orthorhombic TiMo3Ru4 in Cmmm, constrained to the TiNb3Ru4 lattice; GGA-PBE; average nearest-neighbor distance: 2.647 Å; mean Mo-site bond distance (CN = 14): 2.928 Å
antiperovskite Fe3RhN in Pm-3m; revPBE; total magnetic moment per atom: 1.81 μB per atom; vs measured: net moment = 1.66 μB/atom (from the saturation magnetisation)
rhombohedral CsYF4 in R-3m; r²SCAN; theoretical band-gap energy: 7.75 eV
tetragonal BaMg4Si3 in P4/mmm; GGA-PBEsol; average DOS within approximately ±0.2 eV of the Fermi level: 0.175 states/eV per atom
monoclinic Mn4FeVO8 in C2/m; PBE+U; maximum local spin moment: 4.610 Bohr magnetons
tetragonal Ga2AlP3 in I-4m2, (110) in-plane biaxial strain of +2%, no out-of-plane cell relaxation; PET-MAD-S 1.6 (machine-learned potential); elastic strain energy: 8.884 meV atom⁻¹; mean in-plane stress (negative in compression): 3.326 GPa
monoclinic CoPtNi2Si4 in Pm, ε_biax = +2% in the (010) plane; GGA-PBE; unit cell dimension a: 5.359 Å; length of lattice vector b: 3.281 Å; c: 11.87 Å; D_calc: 7.699 g/cc; average nearest-neighbor distance: 2.317 Å; shortest Co nearest-neighbour distance: 2.276 Å
orthorhombic Sc2YAlSb4 in Pmmm, at 5 GPa; LDA; average DOS within approximately ±0.2 eV of the Fermi level: 0.261 states/eV per atom
orthorhombic ordered Ge0.1Si0.9 in Imm2; GGA-PBE (remark: doubtful: it includes the strain energy of another functional's geometry); enthalpy of formation: 0.01 eV per atom
MnFe4Co3 in Cmm2, +1.5% biaxial strain in the (001) plane; GGA-PBE (remark: doubtful); elastic strain energy: 5.307 meV atom⁻¹
rock salt RbCl in Fm-3m; r²SCAN+D4; direction-averaged optical dielectric constant: 2.255; orientationally averaged refractive index in the long-wavelength limit: 1.502; ne − no: 0.000; vs measured: electronic permittivity = 2.2 (low temperature), refractive index = 1.465 (at 10000 nm)
HfGeTi2O8 in Pmm2, -2% biaxial strain in the (001) plane; HSE; theoretical band-gap energy: 4.39 eV
monoclinic GeSiN2O in Cm, +2% uniaxial deformation along [010]; LDA; effective mass of electrons: 0.58 m0
tetragonal SrCdVO4 in I4mm; GGA-PBEsol; theoretical band-gap energy: 0.00 eV
γ-Sn3N4; GGA-PBE; volume per atom: 13.6 Å³ per atom
1T-PtSe2 in P-3m1, +2.4% uniaxial deformation along [1-100]; PBE+D3(BJ); volume per atom: 19.9 Å³ per atom; vs measured: unstrained PtSe2 (P-3m1): volume = 20.18 Å³/atom (diffraction)
tetragonal Al2MnCu in P4/mmm; GGA-PBEsol; total magnetic moment per atom: 0.54 μB per atom
orthorhombic In2CuP in Cmcm; PET-OMat-S (machine-learned potential); frequency of the lowest Γ-point optical mode (negative values denote imaginary frequencies): 44.53 cm^-1
trigonal VSSe in P-3m1; PBE+D3(BJ); enthalpy of formation: -0.84 eV per atom
orthorhombic HfZr2MoB8 in Pmmm; r²SCAN; average DOS within approximately ±0.4 eV of the Fermi level: 0.234 states/eV per atom
rhombohedral ordered Cd0.5Zn0.5Se in R3m, ε_biax = +1.5% in the (0001) plane; Stillinger-Weber (force field); frequency of the lowest Γ-point optical mode (negative values denote imaginary frequencies): 72.21 cm^-1
rhombohedral ordered In0.5Al0.5P0.5Sb0.5 in R3m; MACE-MPA-0 (machine-learned potential); volume per atom: 27.4 Å³ per atom
tetragonal ZrMoO5 in I4mm; GGA-PBE; enthalpy of formation: -2.37 eV per atom
monoclinic WSTe in Cm, -0.8% uniaxial deformation along [100]; PET-OMAD-S+D3(BJ) (machine-learned potential); volume per atom: 20.1 Å³ per atom